Calculated properties

Ba3Al2Si2 (Immm) (+3% biaxial strain in the (010) plane, other dimensions held) was studied in PET-OMAD-S (machine-learned potential), where its energy difference ΔE with respect to the unstrained lattice equals 13.87 meV/atom and its average in-plane normal stress (+ tensile, − compressive) equals 2.235 GPa.
Within DFT-PBE, Cs2SnPbI6 (P4/mmm, #123) is found to have a computed E_gap of 0.6 eV. Experiment gives Cs2SnPbI6 (alloy, Pnma) a band gap of 1.35 eV (film, optical absorption onset).
Within GFN1-xTB (tight binding), GeSnSi4N8 (P1, #1) (uniaxial [100] strain of +2.4%, laterally clamped) is found to have a me* of 0.71 m0.
R8 Ge (R-3, #148) (under biaxial strain of -2.25% in the (11-20) plane, other dimensions fixed) was studied in Tersoff (force field) (remark: doubtful: the reference from which the result counts may be unsound), where its energy difference ΔE with respect to the unstrained lattice equals 63.30 meV/atom.